Formula  Space group  Case  measured  Theory  Remark  Result
GaSbBr6  -  sheet, +3% biaxial strain in its plane  -  AM05  -  CBM depth below vacuum 4.28 eV
PdCo2Si6  No. 71  -  -  LAK  -  N(E) within ~0.2 eV of E_F 0.251 states/eV per atom
C40 tantalum digermanide  -  -  volume 15.79 Å³/atom (diffraction)  PBE  -  average volume per atom 16.5 Å^3/atom
W6ZnSiSe6  No. 174  -  -  WC  -  formation energy -0.03 eV/atom
PbRuO3Se  No. 38  -  -  PBEsol  -  average volume per atom 15.6 Å^3/atom
2H-Si0.5Ge0.5  -  -  -  vdW-DF  -  formation energy 0.07 eV/atom
GeBiSbTe4  -  atomically thin sheet, uniaxial strain of +2% in the sheet plane, transverse to the shortest primitive vector  -  PBE  doubtful  CBM depth below vacuum 5.02 eV
face-centered cubic aluminium  -  initial structure: fcc  band gap 0 eV (a metal, no gap)  PW91  -  theoretical bandgap 0.00 eV
ZrWC2  P-6m2  -  -  PET-OMat-S (machine-learned potential)  -  K_0 267 GPa
lead titanium oxide  No. 99  -  static permittivity 200 (tetragonal perovskite, 298 K)  LDA  doubtful  static k value 146.6
marcasite-type FeSe2  Pnnm  +2.4% uniaxial strain along [010]  unstrained FeSe2 (Pnnm): band gap 0.9 eV  HSE06  doubtful: the k-points may have missed a band edge, or a crossing of bands  theoretical bandgap 1.60 eV
Bi8Te9  No. 166  +1.5% [11-20] uniaxial strain  unstrained Bi8Te9 (R-3m): volume 34.02 Å³/atom (diffraction)  PET-MAD-S 1.6+D3(BJ) (machine-learned potential)  -  average volume per atom 35.0 Å^3/atom